Calculated properties

DFT (r2SCAN) gives a (001)-oriented Ag3Te2 surface [P4/nmm] a work function Φ of 5.40 eV.

optB86b-vdW gives TeSeI2 [R3m] a ρ_calc of 5.75 g/cm³ and a N(EF) of 0.004 per eV per atom.

rev-vdW-DF2 gives magnesium tungstate [F-43m] a ρ_calc of 2.83 g/cm³ and a formation energy with respect to competing phases of 126 meV/atom. Experiment gives MgWO4 (P2/c) a density of 6841 kg/m³.

DFT (r2SCAN) gives YNiP [P63/mmc] a magnetic moment per atom of 0.00 μB per atom.

vdW-DF-cx predicts that GaTeCl [Pnnm] has a ρ_calc of 4.52 g/cm³ and a formation energy with respect to competing phases of -40 meV/atom. As measured, GaTeCl (phase not stated) has a density of 4.17 g/cm³.

DFT (PBEsol) gives a 10-µm-thick 4H-BP layer with a doping concentration of 3.5 × 10¹⁵ cm⁻³ a ΔEf relative to the binaries of 2.0 meV/atom.

hybrid DFT (HSE06) gives WSiO5 [Cc] a theoretical minimum direct energy gap of 4.66 eV.

Our DFT code (r²SCAN) predicts that GaSb, doped with 10^19.55 cm⁻³ Be, grown at 700 °C with anion share 1 has a log₁₀ of the hole density in cm⁻³ of 19.55, a decimal logarithm of the solubility in atoms per cubic centimetre of 20.65 and a supersaturation in energy terms of -0.623 eV.

r²SCAN+rVV10 predicts that iron oxybromide [Pmmn] has an exfoliation energy normalised by in-plane area of 16.3 meV/Å^2 and an exfoliation energy excluding the vdW contribution of 3.3 meV/Å^2.

hybrid DFT (HSE06) predicts that monoclinic Li3InCl6 [C2/m] has a theoretical minimum direct energy gap of 4.92 eV.

hybrid DFT (HSE06) predicts that BaHfN2 [P4/nmm] has a theoretical Eg of 2.28 eV. In experiments on it, the band gap is 2.17 eV (polycrystal, optical absorption edge).

VASP (PBEsol) predicts that Si with 3×10¹³ cm⁻³ Sb at +0.15% strain has an E_bind of 32.3 meV, a square root of the mean-square radius of 3.43 nm and an impurity freeze-out temperature of 40.4 K.

TASK gives CsLiCl2 [P4/nmm] a theoretical Eg of 8.12 eV.

rev-vdW-DF2 gives Ca2HgBr6 [R-3] a magnetic moment per atom of 0.00 μB per atom.

DFT (r2SCAN) predicts that TaWSi4 [P6_222] has a formation energy from the elements of -0.35 eV atom⁻¹.

DFT (r2SCAN) predicts that LiCaH3 [R-3c] has a ρ_calc of 1.71 g/cm³ and a crystal binding energy relative to isolated atoms of 2.70 eV atom⁻¹.